DFT results

When LiAlSiO4 (eucryptite) is measured, the formation enthalpy is -507.1 kcal/mol (298 K). We ran DFT (PBE) on LiAlSiO4 (Pc) and found that its E_f is -2.8 eV/atom.
We ran DFT (PBE) on NaI4Br5 (I-4) and found that its E_f is -0.3 eV/atom.
When NaCu3S2 (C2/m) is calculated with r²SCAN+rVV10 (remark: without LO-TO splitting), the highest-frequency Γ mode without LO–TO splitting is 331 cm⁻¹.
When NaCaVF5 (Pmc21) is calculated with r²SCAN+U, the highest magnetic moment on any atom is 2.29 μ_B, the μ_0M is 0.00 T and the energy by which FM order is favored over the best competing order is -1 meV per magnetic atom.
When Cr2MnFe2B2 (Cmmm) is calculated with r2SCAN meta-GGA (remark: the magnetic order is undecided), the highest magnetic moment on any atom is 2.97 μ_B, the μ_0M is 0.00 T, the spin polarization ratio at the Fermi energy (absolute value) is 0.0 % and the energy by which FM order is favored over the best competing order is -3 meV per magnetic atom.
In the lab, BaNi3V2O8(OH)2 (C2/m) shows a volume of 11.60 Å³/atom (293 K, diffraction). We ran r²SCAN+U+rVV10 on BaNi3V2O8(OH)2 (R-3m) and found that its average volume per atom is 11 Å³ per atom.
When CaBeSi (P-6m2) is calculated with r2SCAN meta-GGA, the magnetic moment per atom is 0.0 μ_B/atom.
We ran r2SCAN meta-GGA on GaO (C2/m) and found that its volumetric mass density is 5.68 g/cm³, its cohesive energy per atom is 4.46 eV/atom and its total DOS at the Fermi energy is 0.134 per eV per atom.
Experimentally, KSnAs (P63mc) has a band gap of 0.65 eV (powder, diffuse reflectance). When KSnAs (P-43m) is calculated with HSE06 hybrid DFT, the theoretical electronic band gap is 1.2 eV.
We ran r2SCAN meta-GGA on LuHfTaO6 (Imm2) and found that its E_f is -3.5 eV/atom.
In the lab, AlAsO4 (P3121) shows a formation enthalpy of -1431.1 kJ/mol (298.15 K). When AlAsO4 (I-4) is calculated with HSE06 hybrid DFT, the E_f is -2.1 eV/atom.
When CsLaSe2 (R-3m) is calculated with r2SCAN meta-GGA, the theoretical electronic band gap is 2.5 eV.
When YCo4Ni (P6/mmm) is calculated with r2SCAN meta-GGA, the highest magnetic moment on any atom is 1.86 μ_B, the μ_0M is 0.97 T, the spin polarization ratio at the Fermi energy (absolute value) is 69 % and the energy by which FM order is favored over the best competing order is 35 meV per magnetic atom.
We ran HSE06 hybrid DFT on K2S3O10 (C2) and found that its theoretical minimum direct band gap is 7.21 eV.
When Rb2NaInF6 (P-3m1) is calculated with PBE0, the magnetic moment per atom is 0.0 μ_B/atom.
When Rb2LiYF6 (Fm-3m) is calculated with DD-RSH-CAM with spin-orbit coupling, the theoretical electronic band gap is 13.4 eV.
When SiTeS (I212121) is calculated with B3LYP, the average volume per atom is 31 Å³ per atom.
When Cu4TiS4 (Cm) is calculated with DFT (PBE), the E_f is -0.6 eV/atom.
When KAu2Ga2 (Pmmn) is calculated with r2SCAN meta-GGA, the magnetic moment per atom is 0.0 μ_B/atom.
We ran r²SCAN+rVV10 on RhAsO4 (I4_1md) and found that its E_f is -1.2 eV/atom.
In the lab, Sr2SnO4 (Cmce) shows an optical gap of 4.6 eV (roughly, at an unstated temperature, by optical absorption). When strontium orthostannate (P4_2/ncm) is calculated with DD-r²SCANH with spin-orbit coupling, the theoretical electronic band gap is 6.0 eV.
We ran r²SCAN+U on FeVO4·H2O (C2/c) and found that its E_f is -1.7 eV/atom.
We ran r2SCAN meta-GGA on MnOsIrGa (F-43m) and found that its highest magnetic moment on any atom is 3.33 μ_B, its μ_0M is 0.00 T, its spin polarization ratio at the Fermi energy (absolute value) is 0.0 % and its energy by which FM order is favored over the best competing order is -82 meV per magnetic atom.
When silver thiophosphate (Pmn2_1) is calculated with r²SCAN+D4, the magnetic moment per atom is 0.0 μ_B/atom.
When CoICl (I2_12_12_1) is calculated with r²SCAN+U+rVV10, the average volume per atom is 31 Å³ per atom.
When BaHgZn (P6_3/mmc) (spin-restricted) is calculated with r2SCAN meta-GGA, the average volume per atom is 30 Å³ per atom.
When CsVCl6 (R-3m) is calculated with r²SCAN+rVV10, the volumetric mass density is 3.01 g/cm³, the decomposition energy (negative if stable) is 31 meV atom⁻¹ and the cohesive energy per atom is 3.27 eV/atom.
When CsTaS3 (P63mc) is calculated with r2SCAN meta-GGA, the theoretical minimum direct band gap is 0.66 eV.
When Na3Fe2CrO6 (C2/m) is calculated with r²SCAN+U, the average volume per atom is 10 Å³ per atom.
We ran an optimally tuned hybrid on MgS2O6 (P21/c) and found that its theoretical electronic band gap is 9.4 eV.
When Nd(OH)3·2H2O (Pnma) is calculated with r²SCAN+rVV10, the average volume per atom is 9 Å³ per atom.
We ran HSE06 with spin-orbit coupling on BaCuSb (P6_3/mmc) and found that its HSE06 direct–fundamental gap difference including SOC is 0.44 eV and its HSE06 energy gap without minus with spin-orbit interaction is 0.18 eV.